First-principles data

GaFeMn4O7 (P63/mmc, no. 194) was studied in PBE+U, where its a equals 3.351 Å and its lattice constant c equals 34.28 Å.

Mn2Cr2SrO8 (C2/m, no. 12) was studied in PBE+U, where its a equals 13.13 Å, its lattice parameter b equals 3.024 Å, its lattice constant c equals 9.403 Å and its β (conventional cell) equals 130.4 degrees.

HfSc2O5 (Cmc21, no. 36) ([100] axis strained uniaxially by -2.4%) was studied in GGA-PBEsol, where its a equals 3.837 Å, its lattice parameter b equals 10.46 Å, its lattice constant c equals 10.47 Å, its mass density equals 5.512 g/cm³, its avg. NN distance rNN equals 2.020 Å and its shortest center-to-vertex distance in the O coordination polyhedron equals 1.984 Å.

Within r²SCAN, Nb3Zr3C4 (P3m1, no. 156) (P = 5 GPa) is found to have an a of 3.228 Å, a mass density of 7.025 g/cm³, an avg. NN distance rNN of 2.207 Å and a mean radius of the first coordination shell around the zirconium site of 2.288 Å.

SnCl4 (C2/c, no. 15) was studied in PBE+D3(BJ) (remark: doubtful), where its a equals 12.21 Å and its lattice parameter b equals 7.218 Å.

A15 GaV3 (Pm-3n, no. 223) (spin-paired calculation) was studied in GGA-PBE, where its a equals 4.797 Å, its mass density equals 6.694 g/cm³ and its avg. NN distance rNN equals 2.469 Å. Experiment gives GaV3 (A15 (Cr3Si type), Pm-3n) a density of 6.6 g/cm³. Experiment gives GaV3 (A15, Pm-3n) a = 4.817 Å.

Zn5Mg3S7Se (P3m1, no. 156) was studied in GGA-PBEsol, where its a equals 3.884 Å, its lattice constant c equals 25.48 Å, its mass density equals 3.507 g/cm³ and its avg. NN distance rNN equals 2.355 Å.

Within PBE+U, V2InLiO7 (C2, no. 5) is found to have an a of 7.149 Å, a lattice parameter b of 8.766 Å, a lattice constant c of 5.063 Å and a β (conventional cell) of 105.2 degrees.

Within GGA-PBE, FeNb4GeSi2 (I4/mcm, no. 140) is found to have an a of 10.00 Å and a lattice constant c of 4.988 Å.

Hg2Pb3Te5 (C2/m, no. 12) (+2.4% equibiaxial strain in (100)) was studied in GGA-PBEsol, where its a equals 14.22 Å, its lattice parameter b equals 4.563 Å, its lattice constant c equals 11.07 Å, its mass density equals 8.843 g/cm³, its avg. NN distance rNN equals 3.103 Å and its shortest center-to-vertex distance in the Pb coordination polyhedron equals 3.158 Å.

Ti2LaKO6 (Pmm2, no. 25) ([001] axis strained uniaxially by +2.4%) was studied in GGA-PBE, where its a equals 3.912 Å, its lattice parameter b equals 7.817 Å, its lattice constant c equals 4.097 Å, its mass density equals 4.900 g/cm³, its avg. NN distance rNN equals 2.053 Å and its shortest center-to-vertex distance in the Ti coordination polyhedron equals 1.834 Å.

A sheet of GaSe was studied in GGA-PBE, where its a equals 3.814 Å, its avg. NN distance rNN equals 2.483 Å and its vertical distance between the top and bottom atoms equals 4.821 Å.

C15 Ni2La was studied in GGA-PBE, where its a equals 7.376 Å, its mass density equals 8.486 g/cm³, its avg. NN distance rNN equals 2.758 Å, its shortest center-to-vertex distance in the La coordination polyhedron equals 3.058 Å and its d_max from La to its first coordination shell equals 3.194 Å. Experiment gives it a = 7.312 Å (diffraction).

Within GGA-PBEsol, Chevrel-phase Mo6LiSe8 is found to have an a of 9.508 Å, a lattice constant c of 11.31 Å, a mass density of 6.833 g/cm³, an avg. NN distance rNN of 2.523 Å, a shortest center-to-vertex distance in the Li coordination polyhedron of 2.512 Å and a d_max from Li to its first coordination shell of 2.512 Å.

Within GGA-PBEsol, Ti8CN3 (C222, no. 21) (+1% equibiaxial strain in (001)) is found to have an a of 5.901 Å, a lattice parameter b of 8.884 Å, a lattice constant c of 5.799 Å, a mass density of 4.774 g/cm³, an avg. NN distance rNN of 2.054 Å and a shortest center-to-vertex distance in the C coordination polyhedron of 2.069 Å.

Within GGA-PBEsol, Nb3TaN4 (C2/m, no. 12) is found to have an a of 10.27 Å, a lattice parameter b of 3.085 Å, a lattice constant c of 5.395 Å, a mass density of 10.16 g/cm³, an avg. NN distance rNN of 2.149 Å and a β (conventional cell) of 99.69 degrees.

Within GGA-PBEsol, GaAlO3 (Cm) (+0.75% biaxial strain in the (001) plane) is found to have an a of 12.16 Å, a lattice parameter b of 3.005 Å, a lattice constant c of 5.700 Å, a mass density of 4.755 g/cm³, an avg. NN distance rNN of 1.830 Å and a shortest center-to-vertex distance in the O coordination polyhedron of 1.777 Å.

Within PBE+D3(BJ), a sheet of In6TeSSe4 is found to have an a of 4.107 Å, a lattice parameter b of 11.57 Å and an avg. NN distance rNN of 2.683 Å.

WMo (Pmm2) (+1.2% uniaxial strain along [010]) was studied in GGA-PBEsol, where its a equals 4.422 Å, its lattice parameter b equals 4.499 Å, its lattice constant c equals 6.266 Å, its mass density equals 14.91 g/cm³, its avg. NN distance rNN equals 2.708 Å and its shortest center-to-vertex distance in the W coordination polyhedron equals 2.707 Å.

Within r²SCAN+D3(BJ), WSTe (Pm, no. 6) ([010] axis strained uniaxially by -1%) is found to have an a of 5.918 Å, a lattice parameter b of 3.299 Å, a lattice constant c of 13.63 Å, a mass density of 8.575 g/cm³, an avg. NN distance rNN of 2.533 Å and a shortest center-to-vertex distance in the W coordination polyhedron of 2.397 Å.

Within GGA-PBEsol, 3R-CuScO2 ([0001] axis strained uniaxially by -1.2%) is found to have an a of 3.222 Å, a lattice constant c of 16.78 Å, a mass density of 4.640 g/cm³, an avg. NN distance rNN of 1.880 Å, a shortest center-to-vertex distance in the Sc coordination polyhedron of 2.108 Å and a d_max from Sc to its first coordination shell of 2.108 Å. Measurements on unstrained CuScO2 (delafossite, R-3m) find a = 3.22, c = 17.099 Å.

Within r²SCAN, Hf7ZrSi8 (Pmmm, no. 47) is found to have an a of 3.866 Å, a lattice parameter b of 7.551 Å, a lattice constant c of 9.655 Å, a mass density of 9.223 g/cm³ and an avg. NN distance rNN of 2.700 Å.

Mo3TaS5Se3 (P3m1, no. 156) (+3% equibiaxial strain in (0001)) was studied in r²SCAN+D3(BJ), where its a equals 3.356 Å, its lattice constant c equals 24.81 Å, its mass density equals 5.942 g/cm³, its avg. NN distance rNN equals 2.485 Å, its shortest center-to-vertex distance in the S coordination polyhedron equals 2.438 Å and its d_max from S to its first coordination shell equals 2.480 Å.

Within GGA-PBE, SrScCu10 (P6/mmm) (+3% uniaxial strain along [0001]) is found to have an a of 5.039 Å, a lattice constant c of 8.448 Å, a mass density of 6.865 g/cm³, an avg. NN distance rNN of 2.600 Å, a shortest center-to-vertex distance in the Sr coordination polyhedron of 2.909 Å and a d_max from Sr to its first coordination shell of 3.317 Å.